Calculated properties

r2SCAN meta-GGA run on InN4Ti3 (Pm-3m) finished: calculated E_gap = 0.00 eV
r2SCAN meta-GGA run on zinc-blende ZnTe finished: calculated E_gap = 1.86 eV; vs lab value: band gap = 2.2 eV (sphalerite)
vdW-DF-cx run on ordered W0.75Mo0.25S2 (P-6m2), -4.5% biaxial strain in the (0001) plane, other dimensions held finished: calculated E_gap = 0.88 eV; vs lab value: W0.75Mo0.25S2 (alloy, P63/mmc): optical gap = 1.9 eV (1 layer, reflectance contrast at room temperature)
HSE03 run on Ba2O6SbTa (R-3) finished: calculated E_gap = 2.47 eV
DFT (PBEsol) run on CGeSi2 (Cm), at 16 GPa finished: calculated E_gap = 0.00 eV
SCAN run on Bi2O8SbTa (Cmmm) finished: calculated E_gap = 0.74 eV
HSE06 hybrid DFT run on Cl4CuK2 (P4/mmm) (remark: not the ground state) finished: calculated E_gap = 2.41 eV
HSE06 hybrid DFT run on HfO6Sr2Zr (P4/mmm) finished: calculated E_gap = 5.01 eV